First-principles data

Calculations on the (100) surface of BeZnSi2As4 in I-4 with r²SCAN+rVV10 yield an ionization potential of 5.27 eV.
With r2SCAN meta-GGA, we obtain for WAg<sub>8</sub>Ge<sub>7</sub>Si<sub>8</sub>P<sub>24</sub> in Cm a mean atomic volume of 20.1 Å³ per atom.
Calculations on Ba<sub>3</sub>Ga<sub>3</sub>N<sub>5</sub> in C2/c (compare: mixture) with DFT-LDA yield a LDA equilibrium volume of 16.50 Å³ per atom and a LDA-calculated formation enthalpy ΔH<sub>f</sub> at 0 K of -0.802 eV atom⁻¹. Experimentally, it has a volume of 17.38 Å³/atom (293 K, diffraction).
Calculations on BaMg<sub>2</sub>Sb<sub>2</sub> in P-3m1 with r2SCAN meta-GGA yield a mean atomic volume of 32.6 Å³ per atom. Experiment gives it a volume of 31.92 Å³/atom (diffraction).
With r2SCAN meta-GGA, we obtain for Ba7TiTa8O16N8 in Pm a total magnetic moment per atom of 0.00 μB per atom.
Calculations on the point defect Mo<sub>Bi</sub> in bismuth oxysulphide (Bi<sub>2</sub>O<sub>2</sub>S) in Pnnm with the study of a defect in HSE06 (with r²SCAN's lattice and size correction) yield a deepest defect level from the nearest band edge (HSE06) of 0.67 eV.
Calculations on Na32O15 in Im-3m (no spin) with r2SCAN meta-GGA yield a ΔH<sub>f</sub> of -1.27 eV atom⁻¹.
With r²SCAN+rVV10, we obtain for the (110) Li<sub>4</sub>CuAgGe<sub>2</sub> surface in I-42d a vacuum work function of 4.05 eV.